Formula & Symmetry & Case & Functional & Remark & Result & observed \\
\hline
Ba3Hf2SnO9 & P-3m1 & - & GGA-PBEsol & - & calculated minimum direct energy gap 4.503 eV & - \\
NbWTa$_{2}$P$_{4}$ & P3m1, No. 156 & - & GGA-PBEsol & - & density ρ 10.43 g/cm³; average nearest-neighbor distance 2.493 Å; unit cell dimension a 3.269 Å; c 13.12 Å; avg. NN distance at the Nb site (6 neighbors) 2.512 Å & - \\
ordered BaHf$_{0.25}$Zr$_{0.75}$O$_{3}$ & Im$\bar{3}$m, No. 229 & under biaxial strain of +2% in the (001) plane & GLLB-SC & - & calculated minimum direct energy gap 6.196 eV & - \\
ordered Ga$_{0.6}$Al$_{0.4}$P & R3m, No. 160 & - & r²SCAN & - & m$_{h}$* (harmonic average over directions) 0.284 m₀ & - \\
hexagonal WC & P-6m2 & - & GGA-PBEsol & - & mean atomic volume 10 Å³/atom & volume 10.32 Å³/atom (diffraction) \\
WMo3Te8 & Imm2 & -1.5% biaxial strain in the (010) plane, other dimensions held & rev-vdW-DF2 & - & calculated minimum direct energy gap 0.869 eV & - \\
SnO & R$\bar{3}$m, No. 166 & with the lattice vectors of NiO & r²SCAN & - & elastic constant C$_{11}$ 726.5 GPa; elastic constant C$_{12}$ 791.9 GPa; elastic constant C$_{13}$ 1016 GPa; elastic constant C$_{33}$ 490.3 GPa; elastic constant C$_{44}$ 204.9 GPa & - \\
AgAuMg$_{2}$ & Fm$\bar{3}$m, No. 225 & - & GGA-PBEsol & - & mean atomic volume 17 Å³/atom & - \\
ZnO & P4$_{2}$/mnm, No. 136 & under biaxial strain of +2% in the (001) plane & PET-MAD-S 1.6 (machine-learned potential) & - & strain energy E$_{s}$ 4.250 meV atom⁻¹; mean in-plane stress σ$_{∥}$ (positive = tensile) 2.828 GPa & - \\
chalcopyrite GaAgSe$_{2}$ & - & uniaxial strain ∥ [100]: -0.8% & PET-OMat-S (machine-learned potential) & - & strain energy E$_{s}$ 0.154 meV atom⁻¹; applied uniaxial stress (σ > 0 for tension) -0.250 GPa & - \\
AlAs & - & with the lattice vectors of AlP & GGA-PBE & - & m$_{h}$* (harmonic average over directions) 0.276 m₀ & - \\
AlBaGeH & P3m1, No. 156 & - & RPBE & - & enthalpy of formation -0.5 eV per atom & - \\
Ca & Im-3m & - & PET-MAD-S 1.6 (machine-learned potential) & - & mean atomic volume 43 Å³/atom & Ca (Fm-3m): volume 43.63 Å³/atom (299 K, diffraction) \\
GeS & - & isolated sheet & WC & doubtful & m$_{h}$* (harmonic average over directions) 0.366 m₀ & - \\
Mo$_{3}$TaS$_{6}$Se$_{2}$ & Pm, No. 6 & - & DFT-LDA & doubtful & density of states within about 0.4 eV of the Fermi energy 0.251 states/eV per atom & - \\
Hf2SiN4 & Cc & - & GGA-PBEsol & - & density ρ 9.136 g/cm³; average nearest-neighbor distance 1.870 Å; unit cell dimension a 6.650 Å; cell parameter along the b axis 10.37 Å; c 5.691 Å; angle between the a and c axes of the conventional cell 125.2 degrees & - \\